Computed values

Q: What does GW (G0W0@PBEsol) give for ZrTiO4 (Cmmm) (+1% biaxial strain in the (001) plane)?
A: The theoretical band gap is 3.46 eV.
Measurements on unstrained ZrTiO4 (alloy, Pbcn) find a band gap of 3.65 eV (diffuse reflectance at room temperature).

Q: What does LDA give for C1 Hg1 Te2 (R3m, rhombohedral)?
A: The volume is 23.4 Å³/atom.

Q: What does HSE06 give for MnZnS2 (Cm) (+1% biaxial strain in the (001) plane)?
A: The net magnetic moment is 0.00 μB/atom.

Q: What does MACE-MPA-0 (machine-learned potential) give for Ga1 In1 S6 Sc2 (R3, rhombohedral)?
A: The bulk modulus is 80 GPa.

Q: What does revTPSS give for Ga1 In1 S6 Y2 (P-6m2, hexagonal) (at p = 6 GPa)?
A: The volume is 22.2 Å³/atom.

Q: What does r²SCAN give for Al1 Ga2 In3 N6 (P31m, trigonal) (remark: without LO-TO splitting)?
A: The highest zone-center phonon frequency is 709 cm-1.

Task: estimate the PBEsol result for La2MnTiO6 (Fm-3m).
Answer: volume 11.3 Å³/atom

Task: estimate the PBE result for F6 Ru1 Tl3 (Fm-3m, cubic).
Answer: formation energy -1.68 eV/atom

Q: What does r²SCAN give for Ge2 O3 (P21/c, monoclinic)?
A: The mean distance from the Ge site to its first shell of neighbours is 1.957 Å.

Q: What does PBEsol give for Ga2 In1 O6 Sc1 (R3, rhombohedral) (+1% [1-100] uniaxial strain)?
A: The volume is 10.9 Å³/atom.

Q: What does r²SCAN give for Hf3ZrO8 (P1)?
A: The longest distance from O to its first shell of neighbours is 2.254 Å.

Q: What does PBE give for Al2 Co1 Ir1 (P4/mmm, tetragonal)?
A: The net magnetic moment is 0.07 μB/atom.